Within HSE06, the neutral V_Mo defect (next to 5 Se and 1 Te) in a sheet of ZrMo₂Se₄Te₂ (27-atom cell, from the pure elements) (remark: doubtful: it includes the strain energy of another functional's geometry) is found to have a defect formation enthalpy ΔH_f of 4.82 eV.
Within HSE06, the P_S defect (site 5 of 5) in HgZn₅S₅Se (space group P3m1, #156) (1 in 20) (remark: doubtful: it includes the strain energy of another functional's geometry) is found to have a substitutional energy of 2.87 eV.
The (110) surface of ordered W₀.₆₂₅Mo₀.₃₇₅ (space group P4/mmm, #123) (8.9 Å film) was studied in PET-OMat-S (machine-learned potential), where its γ_surf equals 3.04 J/m².
Within GAM, the Fe_Ir defect in MnIrCoGe (space group F4̄3m, #216) (1 in 8) is found to have a density of electronic states g(E) within roughly 0.4 eV on either side of the Fermi level of 0.451 states/eV per atom, a spin polarisation in the vicinity of the Fermi level of 20.84 %, a net spin magnetisation per cell of 39.65 μ_B and a largest atomic spin magnetic moment of 3.502 μ_B.
Within PBEsol, a neutral C interstitial in Ca3Pt3Cu (space group Cmcm) (42-atom cell, from the pure elements) is found to have a defect formation enthalpy ΔH_f of 1.96 eV.
Within LDA, W substituting for Sb (site 2 of 2) in hexagonal GeSb4Te7 (space group P-3m1) (1 in 16) is found to have a net spin magnetisation per cell of 3 μ_B and a largest atomic spin magnetic moment of 1.729 μ_B.
Within LDA, the (010) surface of MgCdS2 (space group Cm) (10.2 Å film) is found to have an IP of 6.38 eV.
The neutral V_In defect in Ni₅InP (space group P4/mmm, #123) (28-atom cell, from the pure elements) was studied in MACE-MPA-0 (machine-learned potential), where its defect formation enthalpy ΔH_f equals 2.67 eV.
LaRuCo₂ (space group R3m, #160) was studied in AM05, where its density of electronic states g(E) within roughly 0.2 eV on either side of the Fermi level equals 1.041 states/eV per atom, its avg. Fermi velocity v_F equals 2.356 10⁵ m/s, its spin polarisation in the vicinity of the Fermi level equals -31.30 % and its largest atomic spin magnetic moment equals 1.143 μ_B.
Within LDA, a neutral Pb vacancy (next to 2 Se and 4 Te) in Pb3Sn3SeTe5 (space group P2/m) (24-atom cell, from the pure elements) is found to have a defect formation enthalpy ΔH_f of 1.23 eV.
Within LDA, the (110) surface of MgZrNi₂ (space group Fm3̄m, #225) (4.4 Å film) is found to have a density of electronic states g(E) within roughly 0.2 eV on either side of the Fermi level of 0.968 states/eV per atom.
Within PBEsol+DMFT, the (100) surface of BiMnO3 (space group Pnma) (11.2 Å film) is found to have a theoretical energy gap of 1.45 eV. Measurements on bulk BiMnO3 (monoclinic distorted perovskite, C2/c) find a band gap of 0.9 eV (powder, soft X-ray emission and absorption).
The neutral Sb_As defect (site 2 of 3) in Al₆As₅Sb (space group R3, #146) (48-atom cell) was studied in HSE06, where its mean radial displacement of the defect's first coordination shell (positive outward) equals 0.143 Å and its largest host-atom relaxation distance equals 0.146 Å.
Within PBEsol+DMFT, NiAlNO (space group P4/nmm, #129) is found to have a max. long-lived d moment (PM state) of 0.245 μ_B, a maximum instantaneous local moment of a d shell of 1.202 μ_B and a mass enhancement m*/m of 1.465.
YNb₂Pd₉ (space group P4/mmm, #123) was studied in HSE06, where its density of electronic states g(E) within roughly 0.4 eV on either side of the Fermi level equals 0.713 states/eV per atom.
The Ag_Pd defect (14-fold site) in Mg₂Pd₅P₂ (space group P4/mmm, #123) (1 in 20) was studied in r2SCAN, where its a equals 4.054 Å, its lattice constant c equals 8.424 Å, its mean dopant–neighbour distance over the 14 closest atoms equals 2.914 Å and its volume change per atom equals 0.536 %.